DFT results

With r2SCAN, we obtain for CoNiSc3Zn (space group I4/mmm) a bulk modulus K of 105 GPa.
Calculations on Ta2W2Ru (space group I4/mmm) with r2SCAN yield a lowest q = 0 optical phonon frequency ν_opt (minus sign if imaginary) of 103.7 cm⁻¹, a phonon-limited in-plane resistivity ρab at room temperature of 28.39 micro-ohm cm, a c-axis resistivity due to electron-phonon scattering at room temperature of 37.25 micro-ohm cm, a λep of 0.677 and an electron mean free path λ (300 K) of 5.725 nm.
Calculations on PdS2Ta (space group P-6m2) with HSE06 yield an atomic volume of 18 Å³ per atom.
Calculations on AlAs2Ga2N (space group Imm2) (ε_[100] = +1.5%, uniaxial) with LDA yield an E_strain of 1.849 meV/atom and a uniaxial tensile stress (negative in compression) of 2.262 GPa.
With HSE06, we obtain for AlBiLaO6Ti (space group R3) a largest atomic spin magnetic moment of 0.729 Bohr magnetons.
Calculations on TiFe2Co2Au (space group Imm2) with CHGNet 0.3.0 (machine-learned potential) (remark: without LO-TO splitting) yield an ω_max(Γ) of 243 cm⁻¹.
With r2SCAN, we obtain for Bi2La4PSb (space group P2/m) an atomic volume of 34 Å³ per atom.
Calculations on Cd3Pd2 (space group P-3m1) with r2SCAN yield a lowest q = 0 optical phonon frequency ν_opt (minus sign if imaginary) of 82.26 cm⁻¹.
With PBEsol, we obtain for MgPSe (space group Pmn2_1) an atomic volume of 21 Å³ per atom.
With PBEsol, we obtain for InZn3Zr4 (space group P4/mmm) a density of states within about 0.2 eV of the Fermi energy of 0.730 states/eV per atom, a Hill-averaged shear modulus GH of 44.78 GPa, a Young's modulus (Voigt–Reuss–Hill average) of 118.3 GPa, a second-order elastic constant C11 of 165.4 GPa, a second-order elastic constant C12 of 61.58 GPa and a second-order elastic constant C13 of 98.61 GPa.
With PBEsol, we obtain for AgCuTi2 (space group P4mm) a second-order elastic constant C13 of 117.5 GPa, a second-order elastic constant C33 of 185.0 GPa, a second-order elastic constant C44 of 92.80 GPa, a Drude plasma energy ħω_p averaged over directions of 4.021 eV, a ħω_p,ab of 4.284 eV and an ωp ∥ c of 3.434 eV.
Experiment gives CuGaI4 (I-4) at ambient pressure a volume of 35.91 Å³/atom (diffraction). Calculations on CuGaI4 (space group I-4) (at 1 GPa) with CHGNet 0.3.0+D3(BJ) (machine-learned potential) yield an atomic volume of 32 Å³ per atom.
With PBEsol, we obtain for Ba2BiLaO6 (space group R-3) (remark: doubtful) a direction-averaged hole mass mh (harmonic mean) of 1.569 m0.
Experiment gives unstrained MgTe (P63mc) a volume of 33.00 Å³/atom (diffraction). With r2SCAN, we obtain for MgTe (space group F-43m) (-2% uniaxial strain along [110]) an atomic volume of 33 Å³ per atom.
With PBEsol, we obtain for NbB2 (space group Pmmn) an atomic volume of 10 Å³ per atom.
With PBEsol, we obtain for BaGa2O4 (space group I41/a) a formation energy per atom of -2.0 eV per atom.
Calculations on HfTiN2O (space group I4mm) (+1.6% biaxial strain in the (110) plane) with GLLB-SC yield a calculated minimum direct energy gap of 2.553 eV.
With HISS, we obtain for Ca2MgF6 (space group I4/mmm) a calculated Eg of 9.8 eV.
With RS-DDH, we obtain for AlAs2B (space group P-4m2) ((001) biaxial strain, ε = -0.75%) a calculated minimum direct energy gap of 1.190 eV.
Experiment gives CNa2O3 (C2/m) a volume of 11.52 Å³/atom (diffraction). Calculations on CNa2O3 (space group P6_3/mcm) with PET-MAD-S 1.6 (machine-learned potential) yield an atomic volume of 11 Å³ per atom.
Calculations on Au9InSb2 (space group P-3m1) with MACE-MPA-0 (machine-learned potential) yield a formation energy per atom of 0.0 eV per atom.
With r2SCAN, we obtain for Al6NbTi4W (space group C2/m) a formation energy per atom of -0.4 eV per atom.
With GAM, we obtain for AgCa3In2 (space group P4/mmm) a formation energy per atom of -0.2 eV per atom.
With r2SCAN, we obtain for CInZr2 (space group R3m) a phonon-limited in-plane resistivity ρab at room temperature of 10.90 micro-ohm cm, a c-axis resistivity due to electron-phonon scattering at room temperature of 90.00 micro-ohm cm, a λep of 0.173 and an electron mean free path λ (300 K) of 15.79 nm.
Calculations on HfN3NbZr (space group P3m1) ((0001) biaxial strain, ε = -2.25%) with PBEsol yield a density of states within about 0.2 eV of the Fermi energy of 0.338 states/eV per atom and an average in-plane stress (tensile positive) of -11.04 GPa.
With PET-MAD-S 1.6 (machine-learned potential), we obtain for Zn3STe2 (space group Imm2) an atomic volume of 25 Å³ per atom.
Calculations on BiLiS2 (space group R-3m) ((0001) biaxial strain, ε = +0.75%) with r2SCAN yield a length of lattice vector a of 3.987 Å, a lattice constant c of 18.82 Å, a ρ of 5.383 g cm⁻³, a ⟨dNN⟩ of 2.765 Å, a minimum first-shell coordination distance d_min of S of 2.743 Å and a largest S–ligand distance in the first coordination shell of 2.830 Å.
Calculations on Ag5Cu (space group Pmmm) with LDA yield a formation energy per atom of 0.1 eV per atom.
With MS2, we obtain for SnSi6C (space group P-42m) (+1.2% biaxial strain in the (001) plane) an E_strain of 3.121 meV/atom and an average in-plane stress (tensile positive) of 2.264 GPa.
With r2SCAN, we obtain for CaF6Ti (space group Fm-3m) (remark: without LO-TO splitting) an ω_max(Γ) of 655 cm⁻¹.
Calculations on CsLiO4Se (space group F-43m) with v2-sregTM (remark: doubtful) yield a direction-averaged hole mass mh (harmonic mean) of 2.807 m0.
Calculations on SrCO3 (space group Imm2) with LDA yield an effective mass of electrons of 0.59 m0.